DFT results

At the DD-RSH-CAM level, Cd2Zn3S2Te3 [R3m] (+2.4% biaxial strain in the (0001) plane, other dimensions held) shows a calculated band gap of 1.28 eV. According to HSE, CdAlBiTe [Cm] has a volume of 33.5 Å³ per atom. According to GGA-PBEsol, ordered Ge0.75Sn0.25Te [R-3m, No. 166] has a lowest optical phonon at the zone centre (negative if imaginary) of -60.84 cm⁻¹. At the GGA-PBEsol level, LuSeCl [F-43m] shows a refractive index at 193 nm of 2.010, an extinction coefficient at 193 nm of 1.911, a long-wavelength refractive index (mean over directions) of 2.486 and a birefringence (extraordinary less ordinary index) of 0.000. At the r²SCAN level, SrErAu2Ga2 [P-3m1, No. 164] shows a density of states within about 0.2 eV of the Fermi level of 0.699 states/eV per atom, a spin polarisation near the Fermi level of -33.38 % and a largest spin moment on one atom of 2.895 μB. At the GGA-PBEsol level, In4Ga2N3As3 [P3m1] shows a density of states within about 0.4 eV of the Fermi level of 0.137 states/eV per atom, a shear modulus (Hill average) of 26.79 GPa, a Young's modulus (Hill average) of 72.50 GPa, an elastic constant C11 of 116.0 GPa, an elastic constant C12 of 66.51 GPa and an elastic constant C13 of 52.51 GPa. At the PBE0 level, MgLa2GeO6 [R-3] (at 15 GPa) shows a calculated smallest direct gap of 6.858 eV. According to HISS, RhZn2In [I-4m2, No. 119] has a volume of 15.3 Å³ per atom. At the BEEF-vdW level, YAP (yttrium orthoaluminate) (under 6 GPa) shows a volume of 10.2 Å³ per atom. Experiment gives YAlO3 (P63/mmc) at ambient pressure a volume of 12.34 Å³/atom (diffraction). At the AM05 level, Mn2NiPt9 [P-3m1, No. 164] (+0.8% (0001) biaxial strain) shows a net moment of 0.79 μB per atom. At the GGA-PBEsol level, Ga3AlP2Bi2 [P3m1, No. 156] shows a lowest optical phonon at the zone centre (negative if imaginary) of 24.55 cm⁻¹. At the r²SCAN level, Ca3NbO4 [P2/c, No. 13] shows a mean distance from the Nb site to its 6 nearest neighbours of 2.302 Å.